Co3Fe3Cu2 [Cmmm] was studied in DFT (PBEsol), where its magnetic moment equals 1.57 μB per atom.
Within hybrid DFT (HSE06), CsMnCl3 [Pm-3m] (-1.5% biaxial strain in the (001) plane) is found to have a magnetic moment of 0.00 μB per atom.
UCuP₂ [I4/mmm, #139] ((001) biaxial strain, ε = +3%) was studied in HSE12s, where its magnetic moment equals 0.50 μB per atom. When UCuP2 (I4/mmm) is measured, the net moment is 0.245 μB/atom (by magnetic measurements, on a single crystal).
Sc₂MnNi₃ [Cmmm, #65] (uniaxial [001] strain of +1.6%, laterally clamped) was studied in DFT-LDA, where its magnetic moment equals 0.64 μB per atom.
MoBO₄ [I4̄, #82] was studied in hybrid DFT (HSE06), where its magnetic moment equals 0.17 μB per atom.
Within PBEsol+SOC, ErZrCo₂ [Fm3̄m, #225] is found to have a magnetic moment of 0.87 μB per atom.
K3CeSb2S8 [P21/c] was studied in MVS, where its magnetic moment equals 0.07 μB per atom.
Ta2RhAuCo2Cd2 [P-4m2] was studied in DFT (PBEsol), where its magnetic moment equals 0.14 μB per atom.
TiMn₂Te₆ [C2/m, #12] ([010]–[001] shear strain: +3%) was studied in r2SCAN+rVV10, where its magnetic moment equals 0.68 μB per atom.
Within MS1, YMnCuAs₂ [I4̄m2, #119] (at the lattice parameters of YMnCuP₂) is found to have a magnetic moment of 0.38 μB per atom.
CoAu₂NiIn [P3m1, #156] was studied in DFT (r2SCAN), where its magnetic moment equals 0.46 μB per atom.
Within hybrid DFT (HSE06), Cr₂NbTe₆ [P3̄1m, #162] (remark: not the ground state) is found to have a magnetic moment of 0.66 μB per atom.
Within DFT (r2SCAN), TaCo₆Cu [P4/mmm, #123] is found to have a magnetic moment of 0.94 μB per atom.
Within PBEsol+SOC, UNiP₂ [P4/nmm, #129] ((001) in-plane biaxial strain of +1.5%, no out-of-plane cell relaxation) is found to have a magnetic moment of 0.23 μB per atom.
HoSCl [Pmmn] (at 2 GPa) was studied in rev-vdW-DF2, where its magnetic moment equals 1.33 μB per atom.
Within hybrid DFT (HSE06), CoRuCu₁₀ [Pm, #6] (remark: doubtful) is found to have a magnetic moment of 0.25 μB per atom.
Within hybrid DFT (HSE06), TiAlO₃ [R3̄, #148] ((0001) in-plane biaxial strain of +1.5%, no out-of-plane cell relaxation) is found to have a magnetic moment of 0.20 μB per atom.
Within hybrid DFT (HSE06), rutile MoO₂ ((110) biaxial strain, ε = -0.75%) is found to have a magnetic moment of 0.67 μB per atom.
PuGa₂ [P6/mmm, #191] ((112̄0) biaxial strain, ε = +2.25%) was studied in DFT-LDA, where its magnetic moment equals 1.81 μB per atom.
RaCrS₂ [P4/nmm, #129] (ferromagnetic (100) planes stacked antiferromagnetically) was studied in DFT-LDA, where its magnetic moment equals 0.00 μB per atom.
MnIrCoAl [P4₂/mmc, #131] was studied in DFT (r2SCAN), where its magnetic moment equals 1.02 μB per atom.
Within hybrid DFT (HSE06), HfZrRuCo [F4̄3m, #216] is found to have a magnetic moment of 0.27 μB per atom.
Within hybrid DFT (HSE06), TiNbAu8 [P4/m] is found to have a magnetic moment of 0.14 μB per atom.
Within DFT (PBEsol), CoPt₂Ni₅ [I4/mmm, #139] (uniaxial strain ∥ [001]: +0.75%) is found to have a magnetic moment of 0.69 μB per atom.
Within DFT-LDA, VSn₂S₄Se₂ [Cm, #8] (FM spin arrangement) is found to have a magnetic moment of 0.07 μB per atom.
Within HISS, CoPt₃Ni₄ [Imm2, #44] ((100) in-plane biaxial strain of +2%, no out-of-plane cell relaxation) is found to have a magnetic moment of 0.83 μB per atom.
MnGeSe4 [C2/m] (spins alternating (001) planes) was studied in r2SCAN+rVV10, where its magnetic moment equals 0.00 μB per atom.
Co₅Cu₃ [Pmm2, #25] was studied in DFT (PBEsol), where its magnetic moment equals 1.00 μB per atom.
Within r2SCAN+SOC, IrCo₃ [Pm3̄m, #221] is found to have a magnetic moment of 1.71 μB per atom.
Within DFT (r2SCAN), PdPt₄Ni₃ [I4/mmm, #139] ((110) biaxial strain, ε = +1.5%) is found to have a magnetic moment of 0.59 μB per atom.
IrCo2 [P-3m1] (+0.8% biaxial strain in the (0001) plane) was studied in DFT-LDA, where its magnetic moment equals 0.00 μB per atom.
LuMn4Cu3O12 [Im-3] was studied in hybrid DFT (HSE06) (remark: doubtful), where its magnetic moment equals 0.50 μB per atom.